- hexagonal La5Sn3 [#193]: GGA-PBE crystallographic density D_x 6.325 g cm⁻³, avg. NN distance r_NN 3.308 Å, cell parameter a 9.532 Å, cell parameter along the c axis 7.011 Å, mean Sn-site bond distance (CN = 11) 3.578 Å
- tetragonal SnBrCl [#129]: GGA-PBE computed smallest direct gap 2.706 eV
- TiZrS4 [P-3m1], +2.4% biaxial strain in the (0001) plane: r2SCAN+D3(BJ) (0001) out-of-plane strain -1.118 %
- cubic calcium chloride [#225], shear strain of +1.12% between the [110] and [001] directions: SCAN computed smallest direct gap 5.365 eV; vs observed: unstrained CaCl2 (Pnnm): band gap 10.5 eV (single crystal, XPS and quantum yield)
- hexagonal La2PtCdGe2 [#187]: GGA-PBE formation enthalpy -0.82 eV/atom
- tetragonal Ba2MoCrO6 [#139]: PBE+U highest spin moment of any atom 2.860 μB
- rhombohedral InGaO3 [#148], (0001) in-plane biaxial strain of +2.4%: HSE06@PBE computed VBM–CBM gap 2.91 eV; vs observed: unstrained InGaO3 (β-Ga2O3 type, C2/m): band gap 3.3 eV (approximate)
- hexagonal zinc sulphide [#186], uniaxial strain ∥ [0001]: -0.75%: GGA-PBEsol conduction-band effective mass 0.17 m_0; vs observed: unstrained ZnS (F-43m): electron mass 0.2 m_e (infrared cyclotron resonance in pulsed fields)
- tetragonal MgCdTe2 [#122]: PET-OMAD-S (machine-learned potential) V/N 33.8 Å³/atom
- ZrCo4Al8 [I4/mmm]: GGA-PBE density of states within about 0.4 eV of the Fermi energy 0.675 states/eV per atom
- rhombohedral SiGe [#166], (0001) in-plane biaxial strain of +0.5%: GFN1-xTB (tight binding) lowest Γ-point phonon frequency excluding acoustic modes (imaginary reported as negative) 65.04 cm-1
- orthorhombic Mn2Fe2PdNi3 [#47]: AM05 density of states within about 0.2 eV of the Fermi energy 1.097 states/eV per atom, spin polarization near the Fermi level -46.40 %, highest spin moment of any atom 3.226 μB
- ZrS2 [P-3m1], -1.5% biaxial strain in the (0001) plane: r²SCAN (remark: doubtful: it includes the strain energy of another functional's geometry) strain energy per atom 18.03 meV/atom
- cubic zinc telluride [#216]: r²SCAN crystallographic density D_x 5.612 g cm⁻³, avg. NN distance r_NN 2.647 Å, cell parameter a 6.113 Å, mean Zn-site bond distance (CN = 4) 2.647 Å; vs observed: density 5.72 g/cm³ (zincblende, 300 K), a = 6.101 Å (zincblende, 298 K)
- CdHgS2 [R3m]: GGA-PBEsol crystallographic density D_x 6.237 g cm⁻³, avg. NN distance r_NN 2.529 Å, cell parameter a 4.144 Å, cell parameter along the c axis 20.25 Å, mean S-site bond distance (CN = 4) 2.536 Å
- monoclinic Ta2Pt2SSe7 [#6], (001) in-plane biaxial strain of +2.25%: optB88-vdW density of states within about 0.4 eV of the Fermi energy 0.364 states/eV per atom
- trigonal HfMoCN [#156], (0001) in-plane biaxial strain of -3.6%: MACE-MPA-0 (machine-learned potential) V/N 10.9 Å³/atom
- tetragonal MgZnO2 [#115], +2.4% (100) biaxial strain, out-of-plane dimension fixed: LDA (remark: doubtful) lowest Γ-point phonon frequency excluding acoustic modes (imaginary reported as negative) 192.7 cm-1
- orthorhombic GeSi2O6 [#21], under 4 GPa pressure: SevenNet-0+D3(BJ) (machine-learned potential) V/N 14.2 Å³/atom
- monoclinic NbW2Ta [#10], (001) in-plane biaxial strain of -1.6%: r²SCAN d_max from W to its first coordination shell 2.863 Å, (001) out-of-plane strain 2.260 %
- hexagonal hafnium nitride [#194]: vdW-DF-C09 (remark: doubtful) ⟨v_F⟩ 5.091 10⁵ m/s
- trigonal MoSiC2 [#156], ordered P3m1 structure with 25% unlike-atom pairs: GGA-PBE computed VBM–CBM gap 0.00 eV
- trigonal GeSi3C4 [#156], (0001) in-plane biaxial strain of -0.75%: MS2 computed VBM–CBM gap 2.19 eV
- triclinic Mg2Zn2S3Se [#1], ordered Cm structure with 50% unlike-atom pairs: GGA-PBEsol V/N 22.2 Å³/atom